Calculated properties

AlInO3 [R3c], neutral O vacancy, 40-atom cell / HSE06 hybrid DFT / calculated largest energy gap near the Fermi level: 2.612 eV / calculated highest occupied to lowest unoccupied eigenvalue gap: 2.612 eV
lithium thiogallate [P3m1], neutral gallium vacancy defect, 36 atoms per supercell / DFT (PBE) (remark: doubtful: the moment doesn't fit the electron count, so bands are partly filled on this k-mesh) / calculated largest energy gap near the Fermi level: 1.029 eV / calculated highest occupied to lowest unoccupied eigenvalue gap: 0.000 eV; vs measured: undoped LiGaS2 (Pna21): band gap = 4.15 eV
LaSeBr [Pnma] / DFT (PBE) / a: 7.834 angstrom / lattice parameter b: 4.521 angstrom / cell parameter along the c axis: 9.550 angstrom
AuGe<sub>2</sub> [Fm-3m] / DFT-LDA / N(E) within ~0.2 eV of E<sub>F</sub>: 0.503 states/eV per atom / Fermi-surface average of v<sub>F</sub>: 8.992 10⁵ m/s
K<sub>8</sub>Ag<sub>2</sub>Au<sub>2</sub>BiSb<sub>3</sub> [Cm] / r2SCAN meta-GGA / CBM effective mass: 0.39 m₀
SnPbGeSi [Pmm2] / DFT (PBE) / N(E) within ~0.4 eV of E<sub>F</sub>: 0.218 states/eV per atom
Ta<sub>2</sub>VC<sub>3</sub> [Immm] / r2SCAN meta-GGA (remark: without LO-TO splitting) / highest optical phonon frequency at Γ: 704 cm-1
hafnia (100) [C2/m], slab thickness = 18.9 Å / DFT (PBE) / VBM depth below vacuum: 5.65 eV
diiridium phosphide [Fm-3m], arsenic substitutional on phosphorus, on 1 of 8 sublattice sites / rSCAN / N(E) within ~0.4 eV of E<sub>F</sub>: 0.308 states/eV per atom
indium monotelluride [I4/mcm], neutral indium-on-tellurium antisite, 32 atoms per supercell / DFT (PBEsol) (remark: doubtful: the result may have an error that comes from the set-up or the analysis) / mean outward NN displacement Δr around the defect: -0.242 angstrom
vanadium disilicide, (0001)-oriented film, ca. 8 Å thick / PW91 / N(E) within ~0.2 eV of E<sub>F</sub>: 0.647 states/eV per atom / spin polarization near the Fermi level: -6.95 % / largest on-site spin moment: 0.899 Bohr magnetons
CsCl-type LaZn, aluminum substitutional on zinc, on 1 of 16 sublattice sites / r2SCAN meta-GGA / N(E) within ~0.4 eV of E<sub>F</sub>: 0.922 states/eV per atom
orthorhombic germanium monosulfide [Pnma], freestanding sheet, N = 3 layers / HSE06@PBE / E<sub>vac</sub> − E<sub>CBM</sub>: 3.29 eV; vs measured: GeS (Pnma): electron affinity = 4.11 eV (photoemission ionisation energy minus band gap)
PtCdInZn [P4mm] / DFT (PBE) / calculated energy band gap: 0.00 eV
Hg<sub>2</sub>AsI [R3m] / PET-OMAD-S (machine-learned potential) / VRH shear modulus G: 6.51 GPa / Young's modulus (Voigt–Reuss–Hill average): 18.12 GPa / stiffness matrix element C11: 57.17 GPa / stiffness matrix element C12: 35.27 GPa / stiffness matrix element C13: 11.08 GPa / stiffness matrix element C33: 36.62 GPa
SnBiSbTe<sub>4</sub> [P2<sub>1</sub>/m], freestanding sheet, N = 2 layers / DFT (PBE) / E<sub>vac</sub> − E<sub>CBM</sub>: 4.34 eV